Simulation summary

Q: What does rVV10 give for 2H-TaS$_{2}$ [P6$_{3}$/mmc, hexagonal] (-0.5% (0001) biaxial strain)?
A: The volume is 19.7 Å^3/atom.
When unstrained TaS2 (P63/mmc) is measured, the volume is 19.18 Å³/atom (diffraction).

Task: estimate the HSE result for GdPd$_{2}$In$_{3}$ [P6/mmm, hexagonal].
Answer: volume 21.4 Å^3/atom

Task: estimate the PET-MAD-S 1.6 (machine-learned potential) result for KAgO2 [Pmmm] (-1% biaxial strain in the (001) plane).
Answer: volume 15.3 Å^3/atom

Q: What does GGA-PBEsol give for Ag$_{2}$GeSiTe$_{4}$ [Fmm2, orthorhombic] (-2% axial strain in the [001] direction)?
A: The volume is 29.4 Å^3/atom.

Q: What does r²SCAN give for SrLaF$_{5}$ [C2/c, monoclinic]?
A: The volume is 15.0 Å^3/atom.

Q: What does GGA-PBEsol give for Li$_{4}$Ba$_{2}$SrCaP$_{4}$ [C2/m, monoclinic] (-0.75% axial strain in the [100] direction)?
A: The volume is 22.3 Å^3/atom.

Task: estimate the r²SCAN result for TiRh4Al5 [P4/mmm] (-2.25% biaxial strain in the (001) plane).
Answer: volume 13.6 Å^3/atom

Task: estimate the r²SCAN result for Ni$_{7}$Ge [P$\bar{6}$m2, hexagonal] (+1.2% (0001) biaxial strain) (remark: doubtful).
Answer: volume 11.0 Å^3/atom

Q: What does HISS+SOC give for W$_{2}$B [I4/mcm, tetragonal]?
A: The volume is 12.1 Å^3/atom.
When it is measured, the volume is 12.26 Å³/atom (diffraction).

Task: estimate the AM05 result for hexagonal Co2Ge [P63/mmc].
Answer: volume 11.1 Å^3/atom

Q: What does rVV10 give for C$_{10}$H$_{4}$N$_{2}$S$_{2}$ [P$\bar{1}$, triclinic] (+0.5% (010) biaxial strain)?
A: The volume is 12.4 Å^3/atom.
As measured, unstrained C10H4N2S2 (P-1) has a volume of 12.78 Å³/atom (173 K, diffraction).

Task: estimate the GGA-PBEsol result for Ti$_{4}$Ru$_{2}$NiAl$_{9}$ [P4mm, tetragonal] (+2% axial strain in the [001] direction).
Answer: volume 14.7 Å^3/atom

Task: estimate the GGA-PBEsol result for Ir$_{2}$AgCu$_{3}$Al$_{2}$ [R3m, rhombohedral] (+1% (0001) biaxial strain).
Answer: volume 13.5 Å^3/atom

Q: What does r²SCAN+D3(BJ) give for P [R$\bar{3}$m, rhombohedral]?
A: The volume is 18.0 Å^3/atom.
When P (Cmce) is measured, the volume is 19.03 Å³/atom (293 K, diffraction).

Q: What does PET-OMat-S (machine-learned potential) give for Ni$_{6}$AlTe$_{2}$ [I4mm, tetragonal] (+3% axial strain in the [001] direction)?
A: The volume is 14.7 Å^3/atom.

Q: What does HSE06+D3 give for Y$_{2}$CBrCl [Cm, monoclinic] (R3m atomic arrangement)?
A: The volume is 23.0 Å^3/atom.

Task: estimate the MEAM (force field) result for Co$_{5}$Ni$_{3}$ [Cmmm, orthorhombic] (+0.75% axial strain in the [100] direction).
Answer: volume 11.0 Å^3/atom

Task: estimate the r²SCAN result for Zr$_{3}$Sc$_{3}$Rh$_{4}$In$_{6}$ [Amm2, orthorhombic].
Answer: volume 19.9 Å^3/atom

Task: estimate the HSE result for Li$_{4}$CuBr$_{5}$ [R3m, rhombohedral].
Answer: volume 24.7 Å^3/atom

Task: estimate the PET-OMat-S+D3(BJ) (machine-learned potential) result for SrMoS$_{4}$ [I4$_{1}$/amd, tetragonal] (+1.5% (001) biaxial strain).
Answer: volume 28.7 Å^3/atom

Q: What does MN15 give for wurtzite MgSe?
A: The volume is 26.5 Å^3/atom.

Q: What does CHGNet 0.3.0 (machine-learned potential) give for Nb$_{2}$TiMo [P4/mmm, tetragonal] (+1% axial strain in the [001] direction)?
A: The volume is 17.3 Å^3/atom.

Q: What does GGA-PBEsol give for HfZr2O [C2] (at 12 GPa)?
A: The volume is 16.0 Å^3/atom.

Q: What does GGA-PBEsol give for α-MnMoO4-type CrVO$_{4}$?
A: The volume is 11.5 Å^3/atom.
As measured, it has a volume of 11.66 Å³/atom (293 K, diffraction).